Computed values

| Compound | Space group | System | Method | Remark | Result | measured |
|---|---|---|---|---|---|---|
| intermetallic Mo<sub>2</sub>RhNi | P4/mmm | - | r2SCAN | - | elastic Debye temperature θ<sub>D</sub> 467.0 K | - |
| intermetallic NbMo<sub>2</sub>W | Ama2 | - | vdW-DF3-opt2 | - | density of states within about 0.4 eV of the Fermi energy 0.756 states/eV per atom; excess enthalpy over a mechanical mixture of Pm-3n Nb<sub>3</sub>W and Pm-3n Mo<sub>3</sub>W -27.39 meV atom⁻¹ | - |
| VAu5 | P4/mmm | - | HSE06 | not the ground state; doubtful | density of states within about 0.2 eV of the Fermi energy 0.470 states/eV per atom | - |
| intermetallic MoV<sub>4</sub> | I4/m | - | MACE-MPA-0 (machine-learned potential) | - | volume per atom 13.9 Å³/atom | - |
| copper manganese selenide Cu<sub>4</sub>MnSe<sub>4</sub> | I-42m | 16 GPa | PBEsol | - | minimum optical phonon frequency ω<sub>min</sub> at the Γ point (imaginary modes negative) 35.24 cm-1 | - |
| Pb<sub>3</sub>W<sub>4</sub>La<sub>2</sub>SiC<sub>2</sub> | I4mm | - | PBEsol | - | elastic constant C<sub>33</sub> 123.1 GPa; elastic constant C<sub>44</sub> 54.87 GPa; highest Γ-point phonon frequency of the simulation cell 681.3 cm-1; ν<sub>H</sub> 0.270; longitudinal acoustic velocity (polycrystalline average) 4.189 km/s; shear sound speed (polycrystalline) 2.351 km/s | - |
| Ga<sub>4</sub>PAs<sub>2</sub>Sb | I-4 | - | r2SCAN | - | shear sound speed (polycrystalline) 2.969 km/s; elastic Debye temperature θ<sub>D</sub> 342.1 K | - |
| θ-MnN | I4/mmm | -3% uniaxial strain along [110] | EV93 | - | density of states within about 0.4 eV of the Fermi energy 0.364 states/eV per atom; maximum local spin moment 3.333 μB | unstrained MnN (theta-MnN, tetragonally distorted NaCl type, I4/mmm): ordered moment 3.3 μB (for Mn, 300 K, neutron powder diffraction) |
| CdCuAgSiSe<sub>4</sub> | I-4 | - | PBEsol | doubtful: the gap is so narrow that the bands may be inverted | conduction-band effective mass 0.05 m₀ | - |
| Ag5Al | P-62m | - | r2SCAN | - | density of states within about 0.2 eV of the Fermi energy 0.254 states/eV per atom; directionally averaged bare plasma frequency 7.599 eV; free-carrier plasma energy in the ab plane 7.085 eV; free-carrier plasma energy in the c direction 8.534 eV; direction-averaged ρλ 10.94 10⁻¹⁶ Ω m²; basal-plane ρλ 12.13 10⁻¹⁶ Ω m² | - |
| cubic trihafnium tetranitride | I-43d | - | LDA | - | volume per atom 10.2 Å³/atom | volume 10.75 Å³/atom (diffraction) |
| Cu2Tl2Se3S | C2 | at 4 GPa | LDA | without LO-TO splitting | highest optical phonon frequency at Γ 348 cm-1 | - |